{"formula": "K4InI3Br2", "sg": "C2/m, #12", "case": "+3% uniaxial strain along [010]", "xc": "LDA", "calculated direct gap E_g,dir [eV]": 2.698}
{"formula": "rocksalt SrO", "case": "+0.8% biaxial strain in the (001) plane", "xc": "LDA", "strain energy per atom [meV/atom]": 1.295, "mean biaxial stress (tension positive) [GPa]": 1.794}
{"formula": "BaPdO3", "sg": "C2/m, #12", "xc": "MACE-MPA-0 (machine-learned potential)", "formation enthalpy [eV per atom]": -1.55}
{"formula": "TiIrAuCu", "sg": "Pmmm, #47", "xc": "r2SCAN", "formation enthalpy [eV per atom]": -0.34}
{"formula": "Cu2CaGeTe4", "sg": "I-42m, #121", "case": "-1.6% biaxial strain in the (100) plane", "xc": "HSE03", "V/N [A^3/atom]": 30.4}
{"formula": "CsCl3", "sg": "R-3m, #166", "xc": "PBEsol", "c11 [GPa]": 10.30, "c12 [GPa]": 8.34, "c13 [GPa]": 6.50, "c33 [GPa]": 9.85, "c44 [GPa]": -0.49}
{"formula": "MgCd2HgTe4", "sg": "I-42m, #121", "xc": "r2SCAN", "electron band mass [m0]": 0.11}
{"formula": "GaAl2N3", "sg": "Imm2, #44", "measured": "GaAl2N3 (alloy, P63mc): band gap = 4.87 eV (film, optical transmittance and reflectance)", "xc": "PBEsol", "calculated energy band gap [eV]": 3.18}
{"formula": "Cu2GaBS4", "sg": "I-4, #82", "case": "+1.5% uniaxial strain along [100]", "xc": "rev-vdW-DF2", "V/N [A^3/atom]": 16.5}
{"formula": "SrMgAl4", "sg": "P6/mmm, #191", "xc": "PBEsol+D3", "calculated energy band gap [eV]": 0.00}
{"formula": "SnSi7", "sg": "Pmm2", "xc": "PBEsol", "remark": "without LO-TO splitting", "highest Γ-point phonon frequency [cm⁻¹]": 496}
{"formula": "1T-HfS2", "sg": "P-3m1", "case": "+2.4% shear strain between [1-100] and [11-20]", "measured": "unstrained HfS2 (P-3m1): band gap = 2.0 eV (indirect)", "xc": "r²SCAN+D3(BJ)", "calculated energy band gap [eV]": 1.32}